First-principles data

PbS (Cmcm) was studied in LDA, where its calculated band gap equals 0.95 eV. In experiments on PbS (Fm-3m), the band gap is 0.4 eV (298 K).

tetragonal ordered CuIn0.5Ga0.5Se2 (I-42m, #121) was studied in SevenNet-l3i5 (machine-learned potential), where its average volume per atom equals 23.9 Å3/atom.

triclinic Bi3AsO7 (P-1, #2) (+1% biaxial strain in the (001) plane) was studied in PBE0@PBE, where its calculated E_g (direct) equals 4.179 eV.

A sheet of MnBi2Se4 was studied in PBEsol, where its ionisation energy equals 5.14 eV.

rhombohedral ordered Hf0.5Zr0.5C (R-3m, #166) (-3.6% biaxial strain in the (0001) plane) was studied in SevenNet-0 (machine-learned potential), where its average volume per atom equals 12.3 Å3/atom.

Within PBEsol, hexagonal V2ScN2Br (P-6m2, #187) is found to have an average volume per atom of 12.6 Å3/atom.

Within PBE, monoclinic GaMn2Ca2 (C2/c, #15) is found to have a largest atomic spin magnetic moment of 3.540 μ_B.

rhombohedral YNaF2I2 (R3m, #160) was studied in PBE+rVV10L, where its calculated E_g (direct) equals 0.692 eV.

tetragonal TaScO4 (P-4m2, #115) was studied in SevenNet-l3i5 (machine-learned potential), where its average volume per atom equals 10.8 Å3/atom.

rhombohedral FeBi2ScO6 (R3, #146) (-0.5% biaxial strain in the (0001) plane) was studied in CHGNet 0.3.0 (machine-learned potential), where its average volume per atom equals 13.4 Å3/atom.

Within SevenNet-0 (machine-learned potential), YGaO3 (R-3c) is found to have a lowest Γ-point phonon frequency excluding acoustic modes (imaginary reported as negative) of -132.3 cm⁻¹.

Within PBE+D3(BJ), rhombohedral InLiPCl (R3m, #160) (at 4 GPa) (remark: without LO-TO splitting) is found to have a highest-frequency Γ mode without LO–TO splitting of 317 cm⁻¹.

orthorhombic ZnSiN2 (Pna21, #33) was studied in PBEsol, where its density equals 4.905 g/cc, its average nearest-neighbour interatomic distance equals 1.815 angstrom, its lattice constant a equals 5.240 angstrom, its lattice constant b equals 6.241 angstrom, its c lattice constant equals 5.029 angstrom and its ⟨d_NN⟩ (Si site, 4-fold coordination) equals 1.751 angstrom. In experiments on it, a = 5.246, b = 6.28, c = 5.022 Å (powder XRD, on the paper's own axes).

Within rigid-ion Morse (force field), orthorhombic Zn2MgO3 (Imm2, #44) (at 5 GPa) is found to have an average volume per atom of 11.4 Å3/atom.

A nanosheet of SnS was studied in LDA (remark: without LO-TO splitting), where its highest-frequency Γ mode without LO–TO splitting equals 300 cm⁻¹.

Within r2SCAN, orthorhombic ordered Ta0.5Nb0.5Ge2 (F222, #22) is found to have an average volume per atom of 16.2 Å3/atom.

orthorhombic GeSi2O6 (C222, #21) (-0.5% uniaxial strain along [100]) was studied in HSE06@PBE, where its calculated E_g (direct) equals 6.726 eV.

hexagonal ordered W0.5Mo0.5S2 (P-6m2, #187) (-2% uniaxial strain along [1-100]) was studied in PBE, where its calculated E_g (direct) equals 1.636 eV. Experiment gives unstrained W0.5Mo0.5S2 (alloy, 2H, P63/mmc) a smallest direct gap of 1.94 eV (80 K, reflectance spectroscopy).

Within optB88-vdW, wurtzite ZnS (P63mc) is found to have a lowest Γ-point phonon frequency excluding acoustic modes (imaginary reported as negative) of 46.67 cm⁻¹.

orthorhombic PtHfSi (Pnma, #62) (+1% biaxial strain in the (001) plane) was studied in PBEsol (remark: without LO-TO splitting), where its highest-frequency Γ mode without LO–TO splitting equals 390 cm⁻¹.

monoclinic ordered Hf0.5Zr0.5O2 (Pc, #7) (-1.6% biaxial strain in the (001) plane) was studied in PBEsol, where its strain energy equals 7.636 meV/atom, its average in-plane stress (σ_xx + σ_yy)/2 (tensile > 0) equals -6.514 GPa and its reciprocal of the direction-averaged inverse hole effective mass equals 1.887 m₀.

Within PBEsol, orthorhombic Ru2LaKO6 (Amm2, #38) (+2.4% biaxial strain in the (001) plane) is found to have a distance from ruthenium to the furthest atom in its first coordination sphere of 2.075 angstrom and an out-of-plane strain ε_⊥ for the (001) orientation of -2.405 %.

tetragonal Sr6CN2Te (P4/mmm, #123) (at 1.5 GPa) was studied in PBEsol, where its average volume per atom equals 24.6 Å3/atom.

Within GLLB-SC, monoclinic ordered Sn0.1Ge0.1Si0.8C (Pm, #6) (+1.8% shear strain between [001] and [010]) is found to have a calculated band gap of 2.02 eV.